Simulation summary

Ti3Al (P63/mmc), (10-11) surface, 13.5 Å film
functional: HISS
surface energy σ: 2.40 J m-2

AlCuPt2 (#123), Si dopant on an Al site (SiAl), 12.5% Si substitution
functional: optB88-vdW
remark: doubtful: the k-mesh, or the interpolation on it, may be too coarse
near-Fermi-level density of states (DOS, window half-width ≈ 0.4 eV): 0.209 states/eV per atom

C7Nb2Si3Ti2 (#8), Mo dopant on a Nb site (MoNb) (site 2 of 2), on 1 of 6 sublattice sites
functional: GGA-PBEsol
near-Fermi-level density of states (DOS, window half-width ≈ 0.4 eV): 0.320 states/eV per atom

CdHg4SSe4 (#22)
functional: HSE06 hybrid DFT
calculated widest gap in the density of states around EF: 0.210 eV
calculated occupied-unoccupied gap: 0.210 eV

Al5As4Sb (#44), neutral Sb on the Al site (SbAl) (next to 4 As), 30 atoms/cell
functional: HSE06 hybrid DFT
calculated widest gap in the density of states around EF: 0.525 eV
calculated occupied-unoccupied gap: 0.474 eV

C54 Si2Ti (#70)
functional: PET-MAD-S 1.6 (machine-learned potential)
E_form: -0.53 eV/atom
measured: formation enthalpy -170 kJ/mol (give or take 0.029, by high-temperature calorimetry)

Ni2SnTe2 (#194)
functional: TM
near-Fermi-level density of states (DOS, window half-width ≈ 0.2 eV): 0.622 states/eV per atom

HfPd3 (#221), neutral vacant Pd site (VPd), 32 atoms/cell
functional: MS-PBEl
remark: doubtful
near-Fermi-level density of states (DOS, window half-width ≈ 0.4 eV): 0.370 states/eV per atom

Pt3Se5Te (#146), sheet, 1-layer-thick film
functional: r2SCAN+D3(BJ)
remark: doubtful
conduction band minimum below the vacuum level: 4.47 eV

Mo13Nb3 (#221), Re dopant on a Mo site (ReMo) (site 3 of 4), on 1 of 26 sublattice sites
functional: r2SCAN meta-GGA
near-Fermi-level density of states (DOS, window half-width ≈ 0.4 eV): 0.472 states/eV per atom

Mo4Pd5Pt3 (#5)
functional: rMS-RPBEl
remark: doubtful: it includes the strain energy of another functional's geometry
energy of mixing ΔE_mix (reference states: MoPt2 and MoPd2, both in space group Immm): -18.27 meV per atom

AgNa3O14Te4 (#12)
functional: SevenNet-0 (machine-learned potential)
V/N: 13.1 Å^3/atom